DFT results

delafossite ScCuO$_2$ (space group R$\bar{3}$m) | LDA | G$_{VRH}$: 47.26 GPa | Hill Young's modulus E$_H$: 129.2 GPa | C11: 231.7 GPa | C12: 79.61 GPa | C13: 121.7 GPa
cubic In$_4$As$_3$N (space group P$\bar{4}$3m) | PET-OMAD-S (machine-learned potential) | G$_{VRH}$: 29.31 GPa | Hill Young's modulus E$_H$: 76.72 GPa | largest normal-mode wavenumber at the simulation cell's Brillouin-zone center: 415.2 cm⁻¹ | excess enthalpy over a mechanical mixture of F$\bar{4}$3m InAs and F$\bar{4}$3m InN: 109.3 meV per atom | Poisson's ratio (Voigt–Reuss–Hill average): 0.309 | calculated Vickers hardness (empirical relation): 4.425 GPa
cubic ordered LiI$_{0.75}$Br$_{0.25}$ (space group Pm$\bar{3}$m) | PET-OMAD-S (machine-learned potential) | G$_{VRH}$: 15.48 GPa | Hill Young's modulus E$_H$: 37.89 GPa | largest normal-mode wavenumber at the simulation cell's Brillouin-zone center: 220.4 cm⁻¹ | Poisson's ratio (Voigt–Reuss–Hill average): 0.224 | v$_L$ (polycrystal): 3.232 km s⁻¹ | transverse elastic wave velocity in the polycrystal: 1.928 km s⁻¹
tetragonal RhCuAl$_2$ (space group P4/mmm) | PET-OMat-S (machine-learned potential) | G$_{VRH}$: 54.13 GPa | Hill Young's modulus E$_H$: 144.6 GPa | C11: 177.8 GPa | C12: 128.1 GPa | C13: 133.2 GPa | C33: 176.5 GPa
MoSi2-type AlAu$_2$ | CHGNet 0.3.0 (machine-learned potential) (remark: doubtful: it relaxed to a cell whose proportions differ from the given one's by over 8%) | G$_{VRH}$: 4.63 GPa | Hill Young's modulus E$_H$: 13.69 GPa | C11: 100.7 GPa | C12: 100.4 GPa | C13: 118.1 GPa | C33: 207.5 GPa
tetragonal Na$_2$HgO$_2$ (space group I4/mmm) | PBEsol | G$_{VRH}$: 22.75 GPa | Hill Young's modulus E$_H$: 58.82 GPa | C11: 76.12 GPa | C12: 18.92 GPa | C13: 22.95 GPa
AlB2-type MgB$_2$ | PET-OMAD-S (machine-learned potential) | G$_{VRH}$: 121.8 GPa | Hill Young's modulus E$_H$: 288.7 GPa | C11: 442.8 GPa | C12: 77.43 GPa | C13: 16.31 GPa | C33: 305.4 GPa; vs observed: shear modulus = 115.3 GPa (ceramic, resonant ultrasound spectroscopy), Young's modulus = 272.5 GPa (ceramic, resonant ultrasound spectroscopy)
tetragonal In$_2$GaP$_3$ (space group I$\bar{4}$m2) | PBEsol | G$_{VRH}$: 37.05 GPa | Hill Young's modulus E$_H$: 94.79 GPa | C11: 128.2 GPa | C12: 30.31 GPa | C13: 55.22 GPa
tetragonal PtAlCu$_2$ (space group I$\bar{4}$m2) | EAM (force field) | G$_{VRH}$: 36.36 GPa | Hill Young's modulus E$_H$: 99.63 GPa | C11: 161.3 GPa | C12: 111.0 GPa | C13: 117.5 GPa | C33: 139.0 GPa
cubic Cu (space group Fm$\bar{3}$m), at 3 GPa | PET-OMAD-S (machine-learned potential) | G$_{VRH}$: 55.81 GPa | Hill Young's modulus E$_H$: 150.5 GPa | C11: 201.9 GPa | C12: 147.5 GPa | C44: 89.89 GPa | Poisson's ratio (Voigt–Reuss–Hill average): 0.348; vs observed: Cu (Fm-3m) at ambient pressure: shear modulus = 45.5 GPa (polycrystal, 291 K, worked, oscillation method), Young's modulus = 124 GPa (wire), C11 = 168.4 GPa (single crystal, 300 K); Cu (cubic, Fm-3m) at ambient pressure: C44 = 75.4 GPa (single crystal, 298 K); Cu (fcc, Fm-3m) at ambient pressure: C12 = 122 GPa, Poisson's ratio = 0.35 (293 K)
rhombohedral ordered Cd$_{0.5}$Zn$_{0.5}$Se (space group R3m) | PET-OMAD-S (machine-learned potential) | G$_{VRH}$: 20.81 GPa | Hill Young's modulus E$_H$: 55.46 GPa | C11: 85.42 GPa | C12: 39.22 GPa | C13: 36.80 GPa | C33: 101.4 GPa
tetragonal WTaCuAl$_5$ (space group P4/mmm) | MACE-MPA-0 (machine-learned potential) | G$_{VRH}$: 73.55 GPa | Hill Young's modulus E$_H$: 192.5 GPa | C11: 203.3 GPa | C12: 175.0 GPa | C13: 100.3 GPa | C33: 365.1 GPa
alpha-Zr (space group P63/mmc), at 1.5 GPa | PET-OMAD-S (machine-learned potential) | G$_{VRH}$: 28.44 GPa | Hill Young's modulus E$_H$: 77.36 GPa | C11: 125.5 GPa | C12: 71.48 GPa | C13: 69.89 GPa | C33: 162.4 GPa; vs observed: Zr (P63/mmc) at ambient pressure: shear modulus = 37.5 GPa (298 K, ultrasonic sound velocities), Young's modulus = 96.5 GPa (297 K, crystal bar), C12 = 72.8 GPa (single crystal, ultrasonic), C13 = 65 GPa, C33 = 164.8 GPa (single crystal, ultrasonic); Zr (α, P63/mmc) at ambient pressure: C11 = 143.5 GPa (single crystal)
rhombohedral AlH$_3$ (space group R$\bar{3}$c) | LDA | G$_{VRH}$: 49.99 GPa | Hill Young's modulus E$_H$: 107.5 GPa | C11: 95.09 GPa | C12: -6.22 GPa | C13: 21.87 GPa
cubic AlB$_3$N$_4$ (space group P$\bar{4}$3m) | PBE | G$_{VRH}$: 238.8 GPa | Hill Young's modulus E$_H$: 568.2 GPa | largest normal-mode wavenumber at the simulation cell's Brillouin-zone center: 1011 cm⁻¹ | excess enthalpy over a mechanical mixture of F$\bar{4}$3m BN and F$\bar{4}$3m AlN: 297.9 meV per atom | Poisson's ratio (Voigt–Reuss–Hill average): 0.190 | calculated Vickers hardness (empirical relation): 36.06 GPa
trigonal YGaN$_2$ (space group P3m1) | PBEsol | G$_{VRH}$: 37.24 GPa | Hill Young's modulus E$_H$: 102.0 GPa | C11: 188.1 GPa | C12: 91.75 GPa | C13: 106.7 GPa